Calculated properties

compound & symmetry & theory & result & lab value \\
\hline
AlB$_{3}$SbAs$_{3}$ & Cm, #8 & optB86b-vdW & hole effective mass (harmonic mean over directions) 0.218 m0 & - \\
LuAu2In & Fm-3m & TM & cell volume per atom 19.7 A^3/atom & volume = 19.84 Å³/atom (diffraction) \\